crystal	symmetry	case	experimental value	functional	result
C13H17Cl2N5O2Pt	P-1	-	volume 11.02 Å³/atom (301 K, diffraction)	rVV10	V/N 10 Å3/atom
SrIn2O4	#12	-	-	DFT (LDA)	direction-averaged hole mass mh (harmonic mean) 1.564 m0
WRe2S4Se2	P-6m2	-	-	r2SCAN+rVV10	DOS within ~0.2 eV of EF 0.444 states/eV per atom
MgNi2B2	#139	-	-	DFT (r2SCAN)	elastic modulus C33 334.1 GPa; elastic modulus C44 99.89 GPa; Poisson's ratio (Hill) 0.293; vL (polycrystal) 7.593 km/s; transverse wave speed cT in a polycrystalline solid 4.111 km/s; θD^el 638.6 K
Ru3Co2	#139	+2.4% [001] uniaxial strain	-	DFT (LDA)	DOS within ~0.2 eV of EF 1.275 states/eV per atom; spin polarization near EF -7.68 %; maximum local spin moment 0.963 μB; magnetocrystalline anisotropy energy (positive for an easy axis) -0.003 meV atom⁻¹; MCA energy density (+ easy axis, − easy plane) -0.044 MJ/m³; orbital contribution to the magnetic moment of the most magnetic element 0.042 μB
ZrCrSb	#62	-0.8% [010] uniaxial strain	-	DFT (r2SCAN)	V/N 20 Å3/atom
Hf2RuPdP2	P-4m2	-	-	DFT-PBEsol	elastic modulus C13 147.1 GPa; elastic modulus C33 211.1 GPa; elastic modulus C44 68.49 GPa; Poisson's ratio (Hill) 0.360; vL (polycrystal) 4.913 km/s; transverse wave speed cT in a polycrystalline solid 2.296 km/s
TiFe2Al	#123	(100) biaxial strain, ε = -0.75%	-	DFT-PBEsol	lowest q = 0 optical phonon frequency ν_opt (minus sign if imaginary) 202.0 cm^-1